Calculated properties

Task: estimate the v2-sregTM result for Ag5Cu3 (space group C2/m).
Answer: DOS near EF (about ±0.2 eV) 0.276 states/eV per atom

Q: What does hybrid DFT (HSE06) give for Ni5Pt3Pd6Al2 (space group C2) (remark: doubtful: it includes the strain energy of another functional's geometry)?
A: The E_f is -0.48 eV atom⁻¹.

Q: What does DFT (PBEsol) give for a vanadium-on-Cr substitution in A15 Cr3Rh (space group Pm-3n) (1/24 substitution)?
A: The DOS near EF (about ±0.4 eV) is 1.403 states/eV per atom and the spin polarization ratio near the Fermi energy is 0.19 %.

Q: What does r2SCAN+D3(BJ) give for a sheet of zirconium fluoride (space group Ccce) (number of layers: 2)?
A: The electron affinity (EA) is 4.05 eV.

Q: What does DFT-LDA give for YNbSi (space group I4/mmm)?
A: The DOS near EF (about ±0.2 eV) is 1.143 states/eV per atom.

Q: What does N12 give for a Bi-on-Sn substitution (Bi_Sn) in Zr6IrSn2 (space group P-62m) (1/6 substitution)?
A: The DOS near EF (about ±0.4 eV) is 0.985 states/eV per atom.

Q: What does DFT (PBEsol) give for In4AlGaAs2Sb4 (space group C222) (remark: doubtful: the cell and its end members may not have kept one structure)?
A: The mixing enthalpy with respect to F222 In2AlAsSb2 and F222 In2GaAsSb2 is -0.273 meV per atom.

Q: What does N12 give for HfPd3Al2 (10-10) (space group P-3m1) (thickness t = 7.7 Å)?
A: The DOS near EF (about ±0.2 eV) is 0.583 states/eV per atom.

Q: What does DFT (r2SCAN) give for a N-on-C substitution (N_C) in Sc2RuAgC (space group P4/mmm) (1/6 substitution)?
A: The substitution energy E_sub is -1.85 eV.

Task: estimate the DFT (PBEsol) result for the (001) surface of Pd3Au8 (space group C2/m) (9.9 Å film).
Answer: DOS near EF (about ±0.2 eV) 0.351 states/eV per atom

Task: estimate the hybrid DFT (HSE06) result for Ca3Y3AsP2S3 (space group Cm) (remark: doubtful).
Answer: electron effective mass 0.30 m₀

Task: estimate the DFT (PBEsol) result for a neutral vacancy on the Ga sublattice (V_Ga) in In5Ga2P2As5 (space group Imm2) (28 atoms per supercell, pure elements as reference).
Answer: defect formation enthalpy ΔHf 3.43 eV

Task: estimate the DFT (PBEsol) result for Li3SmBi2 (11-20) (space group P-3m1) (thickness t = 9.4 Å).
Answer: specific surface energy 0.70 J/m²

Q: What does DFT (r2SCAN) give for a neutral native Bi interstitial (Bi_i) in PtPd9Bi2 (space group P4/mmm) (24 atoms per supercell, pure elements as reference) (remark: doubtful: the cell, or its vacuum, may be too small for this result)?
A: The defect formation enthalpy ΔHf is 3.15 eV.

Q: What does HISS give for a Ru-on-Sn substitution (Ru_Sn) (3-fold site) in tritin tetraoxide (space group P21/c) (1/12 substitution)?
A: The calculated max. energy gap near EF is 1.920 eV and the calculated electronic gap between occupied and empty levels is 1.920 eV.
Experiment gives Sn3O4 (P21/c) a band gap of 2.61 eV (nanostructure, diffuse reflectance).

Task: estimate the DFT (PBEsol) result for AgGaOS (001) (space group P21/c) (thickness t = 5.8 Å).
Answer: specific surface energy 0.48 J/m²